Calculations on ordered YRh2Al0.5Ga1.5 (space group Amm2) with PBEsol yield a volume of 17.3 Å³ per atom. Calculations on Co7Al (space group Fm-3m) with r²SCAN yield a density of states within about 0.2 eV of the Fermi level of 0.669 states/eV per atom, a spin polarisation near the Fermi level of -63.52 % and a largest spin moment on one atom of 1.913 μB. Calculations on Ti4WCo3 (space group P4/mmm) with r²SCAN yield a density of 8.380 g/cm³, a mean distance to the nearest neighbour of 2.588 Å, a lattice constant a of 3.036 Å, a lattice constant c of 11.87 Å and a mean distance from the W site to its 8 nearest neighbours of 2.676 Å. With PBEsol, we obtain for NiAs-type SnCu (+2% equibiaxial strain in (0001)) a volume of 18.8 Å³ per atom. Experimentally, unstrained SnCu (P63/mmc) has a volume of 19.33 Å³/atom (diffraction). With WC, we obtain for nickel digermanide (NiGe2) (space group Fm-3m) (same cell size and shape as NiSi2) a net magnetic moment of 0.00 μB per atom. With PBEsol, we obtain for ScGe2 (space group Cmcm) (+2% biaxial strain in the (001) plane) a volume of 18.3 Å³ per atom. Calculations on Hf2RhAu3 (space group P4mm) (under uniaxial strain of -1% in the [110] direction) with r²SCAN yield a volume of 17.7 Å³ per atom. With r²SCAN, we obtain for beta′-molybdic anhydride (space group P21/c) (remark: without LO-TO splitting) a highest zone-center phonon frequency of 1029 cm⁻¹. Experimentally, MoO3 (alpha, orthorhombic layered, Pnma) has a highest zone-centre phonon of 992 cm⁻¹ (300 K, micro-Raman). Calculations on Mg2Sc2Zn (space group I4/mmm) with r²SCAN yield a volume of 21.2 Å³ per atom. Calculations on AgHg2AlTe4 (space group I-42m) with GW (G₀W₀@r²SCAN) yield a theoretical band gap of 0.92 eV. Calculations on Si5C (space group I-4m2) (+2.25% equibiaxial strain in (001)) with OFR2 yield a density of states within about 0.2 eV of the Fermi level of 0.035 states/eV per atom, an energy relative to the unstrained cell of 10.04 meV/atom and a mean in-plane stress, positive in tension of 4.408 GPa. Calculations on Ge5C (space group P21) with PBEsol yield a density of 6.116 g/cm³, a mean distance to the nearest neighbour of 2.188 Å, a lattice constant a of 5.607 Å, a lattice constant b of 5.886 Å, a lattice constant c of 6.183 Å and a β of the conventional cell of 93.17 °.